Simulation summary

| Crystal | Symmetry | System | experiment | Functional | Remark | Result |
|---|---|---|---|---|---|---|
| CuHf<sub>2</sub>C | P6<sub>3</sub>/mmc | - | - | SevenNet-l3i5 (machine-learned potential) | - | bulk modulus B 128 GPa |
| PtNiTa<sub>10</sub> | C2/m | - | - | MACE-MPA-0 (machine-learned potential) | doubtful: the cell and its end members may not have kept one structure | alloy formation enthalpy from the Cmmm parent compounds Ta<sub>5</sub>Pt and Ta<sub>5</sub>Ni 2.594 meV atom⁻¹ |
| SrCaSi | F-43m | - | - | HSE12s | without LO-TO splitting | ω<sub>max</sub>(Γ) 207 1/cm |
| In<sub>2</sub>Tl<sub>3</sub>Cl<sub>2</sub>Br<sub>3</sub> | Cm | - | - | CHGNet 0.3.0 (machine-learned potential) | without LO-TO splitting | ω<sub>max</sub>(Γ) 113 1/cm |
| MoHf<sub>2</sub> | Cmcm | +2% strain along the [010] axis, no transverse cell relaxation | - | WC | - | DOS near E<sub>F</sub> (about ±0.2 eV) 1.167 states/eV per atom |
| TiPtCu4 | F-43m | +4.5% shear strain between [110] and [001] | - | EAM (force field) | - | elastic strain energy 6.127 meV atom⁻¹; shear stress τ 3.389 GPa |
| Sr<sub>5</sub>BaS<sub>2</sub>Se<sub>4</sub> | C2/m | - | - | GGA-PBEsol | - | average ε<sub>∞</sub> 5.260; mean long-wavelength refractive index 2.293 |
| NbNaS<sub>3</sub> | Amm2 | - | - | HSE06 hybrid DFT | doubtful: it includes the strain energy of another functional's geometry | enthalpy of formation -0.93 eV atom⁻¹ |
| ScYLi<sub>2</sub>SeS<sub>3</sub> | Pm | - | - | r2SCAN meta-GGA | - | harmonic mean of the directional hole effective masses 0.780 m_0; maximum zone-centre phonon frequency ω<sub>max</sub> of the modelled cell 334.1 1/cm; alloy formation enthalpy from the P2/m parent compounds Li<sub>2</sub>YScSe<sub>4</sub> and Li<sub>2</sub>YScS<sub>4</sub> 1.574 meV atom⁻¹ |
| InCu<sub>2</sub>BS<sub>4</sub> | I-4 | - | - | r2SCAN meta-GGA | - | Tr(κ<sub>L</sub>)/3 at 300 K 4.263 W/m-K; κ<sub>ph</sub>(300 K) perpendicular to the c axis 4.229 W/m-K; c-axis κ<sub>lat</sub> at 300 K 4.333 W/m-K; mean κ<sub>lat</sub> of the monoisotopic crystal at T = 300 K 4.303 W/m-K |
| PdPt<sub>3</sub>V<sub>2</sub> | Pmm2 | - | - | vdW-DF-cx | - | mean atomic volume 14.2 Å³ per atom |
| MoTiN | P4/mmm | - | - | HISS | - | DOS near E<sub>F</sub> (about ±0.2 eV) 0.535 states/eV per atom; average v<sub>F</sub> 5.353 10⁵ m/s |
| AuSr<sub>2</sub> | Pnnm | under biaxial strain of +1.2% in the (010) plane | - | r2SCAN meta-GGA | without LO-TO splitting | ω<sub>max</sub>(Γ) 128 1/cm |
| TaBiBa<sub>2</sub>O<sub>6</sub> | R-3 | under biaxial strain of -2% in the (10-10) plane | TaBiBa2O6 (R-3): band gap 3.2 eV (film, 40 nm, optical absorption) | GGA-PBEsol | doubtful: the cells may differ in a second way, such as a distortion that only some of them made, so their differences needn't come from the stated change | computed lowest direct band-gap energy E<sub>dir</sub> 2.191 eV |
| Ba2Pd | I4/mmm | - | - | AM05 | - | enthalpy of formation -0.30 eV atom⁻¹ |
| SnSrBa | P4/nmm | - | - | r2SCAN meta-GGA | - | m<sub>e</sub>* 0.12 m_0 |